r2SCAN gives Ag<sub>2</sub>ZnSiSe<sub>3</sub>S (Pmn2<sub>1</sub>) an average high-frequency dielectric constant of 6.564 and a n<sub>avg</sub> (long-wavelength limit, mean over directions) of 2.562.

r²SCAN+SOC predicts that NbMoPt<sub>4</sub> (Pmmm) has a formation energy of -0.56 eV atom⁻¹.

MACE-MPA-0 (machine-learned potential) predicts that CaSn<sub>2</sub>Se<sub>3</sub> (P-3m1) has a compression modulus of 47 GPa.

PET-OMAD-S+D3(BJ) (machine-learned potential) predicts that CaAg2Te2 (P-3m1) has an elastic tensor component C<sub>44</sub> of 8.64 GPa, an isotropic Poisson ratio (VRH) of 0.388, a polycrystalline P-wave velocity of 3.290 km/s, a transverse elastic wave velocity in the polycrystal of 1.406 km/s and an elastic-constant Debye temperature T<sub>D</sub> of 161.7 K.

HSE06 predicts that aluminum arsenate (AlAsO<sub>4</sub>) (F-43m) (remark: doubtful) has an orientationally averaged effective hole mass (harmonic average) of 1.727 m_e.

PBEsol predicts that K<sub>2</sub>BiF<sub>6</sub> (P-3m1) (remark: doubtful: the average over energy may be far from the value at the Fermi level itself, and can even change the other way) has an electronic DOS in a window of about ±0.4 eV centered on the Fermi energy of 0.277 states/eV per atom.

r2SCAN gives KAlSiO<sub>4</sub> (I-4) a lowest optical phonon frequency at Γ (imaginary shown as negative) of 77.76 cm-1, an average high-frequency dielectric constant of 2.260, a n<sub>avg</sub> (long-wavelength limit, mean over directions) of 1.503 and a double refraction (n<sub>e</sub> − n<sub>o</sub>) of -0.003. Experiment gives KAlSiO4 (kaliophilite) a refractive index of 1.532 (at 589 nm, single tabulated index) and a size of the birefringence of 0.005 (single crystal, at 589 nm).

PET-OMat-S (machine-learned potential) predicts that Co<sub>4</sub>ZrTaSi<sub>4</sub> (Cmmm) has a transverse elastic wave velocity in the polycrystal of 3.431 km/s and an elastic-constant Debye temperature T<sub>D</sub> of 482.8 K.

LDA predicts that NaMgAgF<sub>6</sub> (P312) has a formation energy of -2.39 eV atom⁻¹.

PET-OMat-S (machine-learned potential) predicts that SiSnO4 (P21/c) has a cell volume per atom of 10.1 Å³ per atom.

SevenNet-0 (machine-learned potential) predicts that Rh<sub>5</sub>Ni (P4/mmm) has a cell volume per atom of 13.8 Å³ per atom.

PBEsol gives Rh<sub>2</sub>CuSi (P4/mmm) (remark: without LO-TO splitting) a highest optical phonon frequency at Γ of 366 cm-1.

LDA gives AgZn2AlS4 (I-42m) a formation energy of -0.86 eV atom⁻¹.

HSE06+D3(BJ) predicts that HfSnS2Te2 (P3m1) has an elastic tensor component C<sub>33</sub> of 46.25 GPa, an elastic tensor component C<sub>44</sub> of 10.14 GPa and an isotropic Poisson ratio (VRH) of 0.282.

RPA@PBEsol gives C15 LaPt2 (Fd-3m) (remark: doubtful: it includes the strain energy of another functional's geometry) a formation energy of -1.04 eV atom⁻¹.

r2SCAN gives CeCoSi3 (Fmm2) a theoretical band-gap energy of 0.00 eV. In the lab, CeCoSi3 (BaNiSn3 type, I4mm) shows a band gap of 0 eV (a metal, no gap).

HSE06 predicts that ScCuIn (F-43m) (remark: without LO-TO splitting) has a highest optical phonon frequency at Γ of 212 cm-1.

r²SCAN+SOC predicts that strontium orthovanadate (Sr<sub>3</sub>V<sub>2</sub>O<sub>8</sub>) (R-3m) ((10-10) plane strained biaxially by -3%) has a cell volume per atom of 13.6 Å³ per atom. Measurements on unstrained Sr3V2O8 (R-3m) find a volume of 14.10 Å³/atom (diffraction).

HSE06 gives LaCoGe3 (I4mm) (remark: doubtful: it includes the strain energy of another functional's geometry) a formation energy of -0.53 eV atom⁻¹.

rSCAN predicts that SnZnS<sub>2</sub> (R-3m) has an electronic DOS in a window of about ±0.2 eV centered on the Fermi energy of 0.059 states/eV per atom.

HSE06 gives NiAuCu<sub>2</sub> (R3m) (remark: doubtful) a formation energy of 0.06 eV atom⁻¹.

AM05 gives inverse perovskite Sr<sub>3</sub>NSb a cell volume per atom of 27.4 Å³ per atom.

r2SCAN predicts that Ca<sub>3</sub>Ga<sub>2</sub>As<sub>4</sub> (C2/c) has a formation energy of -1.03 eV atom⁻¹.

rVV10 gives TaCr2S6 (C2/m) a magnetization M of 0.55 μB/atom.

PBEsol gives Al<sub>5</sub>PSb<sub>4</sub> (I-4) a total (electronic + ionic) dielectric constant of 13.0.

r²SCAN+SOC gives CdZnPb2Sb4 (I-4) a theoretical band-gap energy of 0.00 eV.

HISS+SOC predicts that wurtzite CdS (P63mc) (-0.75% uniaxial strain along [1-100]) has a lowest optical phonon frequency at Γ (imaginary shown as negative) of 46.85 cm-1.

Stillinger-Weber (force field) predicts that Cd<sub>4</sub>Zn<sub>3</sub>S<sub>5</sub>Te<sub>2</sub> (R3m) has a compression modulus of 78 GPa.

r2SCAN gives In<sub>3</sub>N<sub>2</sub>P (P3m1) a lowest optical phonon frequency at Γ (imaginary shown as negative) of 36.54 cm-1.

r2SCAN gives LaLuCu2O2Se2 (P4mm) (-2.4% uniaxial strain along [100]) a total (electronic + ionic) dielectric constant of 19.8.

r2SCAN predicts that CsKTe (P4/nmm) has a cell volume per atom of 47.9 Å³ per atom.

rMGGAC gives aluminum vanadate (AlVO<sub>4</sub>) (F-43m) a theoretical band-gap energy of 4.37 eV.